DFT results

With rVV10, we obtain for Sc$_{2}$CF$_{2}$ [#166] ((0001) plane strained biaxially by +1.5%) a volume of 13.5 Å³/atom.
With HSE06, we obtain for BaAg$_{2}$S$_{2}$ [#141] a volume of 27.1 Å³/atom. Experimentally, BaAg2S2 (P-3m1) has a volume of 23.97 Å³/atom (diffraction).
With AM05, we obtain for CaSiO$_{2}$S [#99] a volume of 13.3 Å³/atom.
Calculations on Hf$_{2}$ZrS$_{6}$ [#8] with PBEsol yield a volume of 21.8 Å³/atom.
With PBEsol, we obtain for NaReCl6 [R-3] (remark: doubtful: two programs disagree under PBEsol) a volume of 26.9 Å³/atom.
With PBEsol, we obtain for ordered Mg$_{0.2}$Zn$_{0.8}$S$_{0.6}$Te$_{0.4}$ [#44] (+2% strain applied along the [100] axis) a volume of 23.4 Å³/atom.
Calculations on ScWF$_{6}$ [#225] with OFR2 yield a volume of 16.5 Å³/atom.
With r2SCAN+rVV10, we obtain for Ti$_{4}$PtS$_{5}$Se$_{5}$ [#156] a volume of 20.7 Å³/atom.
Calculations on KTlSeS [#46] with MS-PBEl yield a volume of 30.1 Å³/atom.
With PBEsol, we obtain for BaAu$_{2}$GaGe [#119] a volume of 22.4 Å³/atom.
With rMS-RPBEl, we obtain for ZrCuGa [#216] a volume of 17.7 Å³/atom.
With LDA, we obtain for Bi$_{2}$Te$_{2}$S [#12] a volume of 30.2 Å³/atom. In the lab, Bi2Te2S (R-3m) shows a volume of 32.29 Å³/atom (diffraction).
Calculations on GeSi5 [P3m1] (at 0.5 GPa) with HSE06 yield a volume of 20.3 Å³/atom.
Calculations on Na$_{2}$AcYS$_{4}$ [#10] (at 1.5 GPa) with r2SCAN+SOC yield a volume of 24.2 Å³/atom.
Calculations on Zr$_{3}$Co$_{4}$Zn [#166] with r2SCAN+rVV10 yield a volume of 14.9 Å³/atom.
With r2SCAN+SOC, we obtain for ordered SnS$_{0.2}$Se$_{0.4}$Te$_{0.4}$ [#107] a volume of 29.5 Å³/atom.
Calculations on Cu$_{2}$CaGeTe$_{4}$ [#121] with r²SCAN yield a volume of 30.4 Å³/atom.
With r2SCAN+rVV10, we obtain for SnFBr [#12] (at 8 GPa) a volume of 18.7 Å³/atom.
With r²SCAN, we obtain for Fr2Mn2BrCl5 [Amm2] (remark: not the ground state) a volume of 30.8 Å³/atom.
With r²SCAN, we obtain for InB$_{3}$P$_{2}$Sb$_{2}$ [#35] a volume of 19.0 Å³/atom.
With r²SCAN, we obtain for SrLaAuSTe2 [Cmcm] (-1.6% biaxial strain in the (001) plane) a volume of 28.8 Å³/atom.
With HISS, we obtain for MnSi$_{2}$ [#181] (remark: doubtful) a volume of 13.5 Å³/atom.
Calculations on Ge$_{2}$N$_{2}$S [#139] with PET-OMAD-S (machine-learned potential) yield a volume of 15.7 Å³/atom.
Calculations on RbAlC2O6 [R-3] with optB86b-vdW yield a volume of 12.2 Å³/atom.